crystal  space group  system  method  remark  result  measured
ilmenite-type magnesium metasilicate  -  chromium atom occupying a silicon lattice site, 1 in 8  r2SCAN meta-GGA  -  cell parameter a 4.762 Å; c lattice constant 13.58 Å; mean dopant–neighbour distance over the 6 closest atoms 1.900 Å; volumetric strain based on volume per atom 1.486 %  -
Ta2MoGa  P4/mmm  tin atom occupying a gallium lattice site, 1 in 8  r2SCAN meta-GGA  -  cell parameter a 3.362 Å; c lattice constant 5.922 Å; mean dopant–neighbour distance over the 14 closest atoms 3.017 Å; volumetric strain based on volume per atom 1.223 %  -
scheelite-type CaMoO4  I41/a  Lu substituting for Ca, 1 in 8  r2SCAN meta-GGA  -  cell parameter a 5.204 Å; c lattice constant 11.32 Å; mean dopant–neighbour distance over the 8 closest atoms 2.335 Å; volumetric strain based on volume per atom -1.436 %  -
Al8C3N4  R-3m  Cl substituting for N (site 2 of 2), 1 in 12  r2SCAN meta-GGA  -  cell parameter a 3.246 Å; c lattice constant 56.12 Å; mean dopant–neighbour distance over the 4 closest atoms 2.407 Å; volumetric strain based on volume per atom 3.443 %  -
Ta11Mo5  Pm  -  r2SCAN meta-GGA  -  cell parameter a 6.515 Å; unit-cell parameter b 6.472 Å; c lattice constant 6.519 Å  -
NbPt12Zn3  P4/mmm  silver atom occupying a platinum lattice site (site 1 of 5), 1 in 24  r2SCAN meta-GGA  -  cell parameter a 3.934 Å; c lattice constant 15.55 Å; mean dopant–neighbour distance over the 12 closest atoms 2.775 Å; volumetric strain based on volume per atom 0.330 %  -
WMoTe4  -  nanosheet  r2SCAN meta-GGA  -  cell parameter a 3.562 Å; unit-cell parameter b 6.170 Å; vertical distance between the top and bottom atoms 3.584 Å  -
In7AlP4As4  Cm  antimony atom occupying a phosphorus lattice site (site 2 of 4), 1 in 12  r2SCAN meta-GGA  -  cell parameter a 7.321 Å; unit-cell parameter b 4.227 Å; c lattice constant 27.73 Å; mean dopant–neighbour distance over the 4 closest atoms 2.766 Å; volumetric strain based on volume per atom 1.339 %  -
FeSi  Pm-3m  Au substituting for Fe, 1 in 16  r2SCAN meta-GGA  doubtful  cell parameter a 2.767 Å; mean dopant–neighbour distance over the 8 closest atoms 2.535 Å; volumetric strain based on volume per atom 4.438 %  -
SrCa5S6  C2/m  -  HSE06 hybrid DFT  -  cell parameter a 7.053 Å; unit-cell parameter b 12.22 Å; c lattice constant 7.051 Å; density 2.786 g/cm3; avg. NN distance rNN 2.838 Å; ∠(a, c) of the conventional cell 109.5 degrees  -
SrSnS2  Pmn2_1  -  DFT (PBEsol)  -  cell parameter a 4.142 Å; unit-cell parameter b 11.78 Å; c lattice constant 4.173 Å; density 4.411 g/cm3; avg. NN distance rNN 2.858 Å; separation of the closest pair of atoms 2.782 Å  -
Co7Al12  P-1  Zn substituting for Al (site 4 of 6), 1 in 24  r2SCAN meta-GGA  -  cell parameter a 4.690 Å; unit-cell parameter b 6.304 Å; c lattice constant 8.664 Å; mean dopant–neighbour distance over the 5 closest atoms 2.508 Å; volumetric strain based on volume per atom 0.676 %  -
HfSeTe  C2/m  As substituting for Se, 1 in 12  r2SCAN+D3(BJ)  -  cell parameter a 14.52 Å; unit-cell parameter b 3.846 Å; c lattice constant 6.683 Å; mean dopant–neighbour distance over the 3 closest atoms 2.607 Å; volumetric strain based on volume per atom -0.864 %  -
orthorhombic zinc germanium nitride  -  -  HSE06 hybrid DFT  -  cell parameter a 5.452 Å; unit-cell parameter b 6.436 Å; c lattice constant 5.184 Å  a = 5.45 Å (powder, neutron diffraction, on the paper's own axes)
MgSc2Fe  P4/mmm  -  r2SCAN meta-GGA  -  cell parameter a 3.152 Å; c lattice constant 7.759 Å; density 3.662 g/cm3; avg. NN distance rNN 2.794 Å; separation of the closest pair of atoms 2.675 Å  -
SnGeSi6  Amm2  -  r2SCAN meta-GGA  -  cell parameter a 3.964 Å; unit-cell parameter b 7.936 Å; c lattice constant 11.23 Å  -
Ba2SrCaS4  P2/m  -  r2SCAN meta-GGA  -  cell parameter a 7.520 Å; unit-cell parameter b 4.343 Å; c lattice constant 7.557 Å  -
W2MoS6  P1  arsenic atom occupying a sulfur lattice site (site 5 of 6), 1 in 24  r2SCAN+D3(BJ)  -  cell parameter a 3.184 Å; unit-cell parameter b 7.107 Å; c lattice constant 7.802 Å; mean dopant–neighbour distance over the 3 closest atoms 2.529 Å; volumetric strain based on volume per atom -0.538 %  -
mitrofanovite Pt3Te4  -  iridium atom occupying a platinum lattice site (next to 3 Pt and 3 Te), 8.33% Ir  r2SCAN meta-GGA  -  cell parameter a 4.006 Å; mean dopant–neighbour distance over the 6 closest atoms 2.659 Å; volumetric strain based on volume per atom 0.025 %  -
Al6Ge5  R-3c  silver atom occupying a germanium lattice site (6-fold site), 1 in 20  r2SCAN meta-GGA  -  cell parameter a 11.39 Å; c lattice constant 11.78 Å; mean dopant–neighbour distance over the 6 closest atoms 2.589 Å; volumetric strain based on volume per atom 0.074 %  -
In4Ga3AlSe8  P-42m  Hg substituting for In, 1 in 8  r2SCAN meta-GGA  -  cell parameter a 8.246 Å; c lattice constant 6.088 Å; mean dopant–neighbour distance over the 6 closest atoms 3.151 Å; volumetric strain based on volume per atom 0.242 %  -
Ru3Co5Si8  R3  -  DFT (PBEsol)  -  cell parameter a 6.389 Å; c lattice constant 15.64 Å  -
Hf4ZrN4  I4/m  titanium atom occupying a hafnium lattice site, 1 in 16  r2SCAN meta-GGA  -  cell parameter a 7.185 Å; c lattice constant 4.490 Å; mean dopant–neighbour distance over the 5 closest atoms 2.200 Å; volumetric strain based on volume per atom -0.815 %  -
Mg4RhPd2Au  R-3m  -  r2SCAN meta-GGA  -  cell parameter a 4.469 Å; c lattice constant 21.92 Å; density 8.014 g/cm3; avg. NN distance rNN 2.689 Å; separation of the closest pair of atoms 2.670 Å  -
CsCl-type VRu  -  chromium atom occupying a vanadium lattice site, 25% Cr  DFT (PBEsol)  -  cell parameter a 2.968 Å; mean dopant–neighbour distance over the 8 closest atoms 2.571 Å; volumetric strain based on volume per atom -0.216 %  -
InGaPSb  I2_12_12_1  arsenic atom occupying a phosphorus lattice site, 1 in 8  r2SCAN meta-GGA  -  cell parameter a 6.007 Å; unit-cell parameter b 6.028 Å; c lattice constant 12.02 Å; mean dopant–neighbour distance over the 4 closest atoms 2.553 Å; volumetric strain based on volume per atom 0.709 %  -
BeHg3S4  P1  antimony atom occupying a mercury lattice site (site 3 of 3), 1 in 12  r2SCAN meta-GGA  -  cell parameter a 3.891 Å; unit-cell parameter b 7.131 Å; c lattice constant 6.957 Å; mean dopant–neighbour distance over the 4 closest atoms 2.633 Å; volumetric strain based on volume per atom 1.647 %  -
Hf2GaAs3  P-4m2  -  r2SCAN meta-GGA  -  cell parameter a 3.669 Å; c lattice constant 8.239 Å  -
Pd12CuSn6  R-3  -  r2SCAN meta-GGA  -  cell parameter a 11.82 Å; c lattice constant 8.166 Å  -
RhSn2  I4/mcm  nickel atom occupying a tin lattice site, 1 in 16  r2SCAN meta-GGA  -  cell parameter a 6.438 Å; c lattice constant 5.651 Å; mean dopant–neighbour distance over the 15 closest atoms 3.306 Å; volumetric strain based on volume per atom -0.935 %  -
ZnSnSb2  I-42d  Cd substituting for Sn, 1 in 8  r2SCAN meta-GGA  -  cell parameter a 6.285 Å; c lattice constant 12.71 Å; mean dopant–neighbour distance over the 4 closest atoms 2.810 Å; volumetric strain based on volume per atom -0.590 %  -
In5NAs4  Imm2  mercury atom occupying an indium lattice site (next to 2 N), 1 in 15  r2SCAN meta-GGA  -  cell parameter a 4.241 Å; unit-cell parameter b 20.90 Å; c lattice constant 5.817 Å; mean dopant–neighbour distance over the 2 closest atoms 2.413 Å; volumetric strain based on volume per atom 1.612 %  -